First-principles data

Compound; Symmetry; measured; Functional; Remark; Volume [Å³ per atom]
Ti6RuCu5; Cmm2; -; PET-MAD-S 1.6 (machine-learned potential); -; 14
KNa3Ag2SbBi; Pm; -; r²SCAN; -; 29
La2PuB6C3; R-3m; -; PET-OMat-S (machine-learned potential); not the ground state; 12
2H-Si0.5Ge0.5; -; -; r²SCAN; -; 21
Ti2CoNi; Amm2; -; EAM (force field); doubtful: it relaxed to a cell whose proportions differ from the given one's by over 8%; 14
InAl4P4Sb; Imm2; -; GGA-PBEsol; -; 23
C1b MnRhSb; -; volume 19.34 Å³/atom (diffraction); GGA-PBEsol; -; 18
LaY5As6; C2/m; -; r²SCAN; -; 26
Sc2Pd5PtSi; Cm; -; SevenNet-l3i5 (machine-learned potential); -; 17
Zr6MnAu; Cmmm; -; vdW-DF3-opt2; -; 20
Zn3Pd5; Cmmm; -; GGA-PBEsol; -; 14
YNi2B2C; I4/mmm; -; MACE-MPA-0 (machine-learned potential); -; 11
CoVS3; P21/m; -; GGA-PBEsol; -; 14
YAgS2; C2; -; PET-OMAD-S+D3(BJ) (machine-learned potential); -; 20
Sc8Se6Te3S3; P2/m; -; r2SCAN+D3(BJ); -; 25
Ni4In6BiSb; Amm2; -; SevenNet-0 (machine-learned potential); -; 20
Sn2PbP2Se6; P-3; -; r²SCAN; -; 28
Ti3Te; Pm-3m; -; PET-OMat-S (machine-learned potential); -; 18
ScTaO4; Pnc2; -; GGA-PBEsol; -; 12
HfTiN2; Pmmn; -; PET-OMAD-S (machine-learned potential); -; 10
YHf5N6; C2/m; -; r²SCAN; -; 12
Cr2Rh3Pt4; C2/m; -; GGA-PBEsol; not the ground state; 14
FeMnPtPd2Ni3; Pm; -; HISS; doubtful: the cell isn't fully relaxed; 14
MnCu5Ge2; Amm2; -; HSE06; not the ground state; 13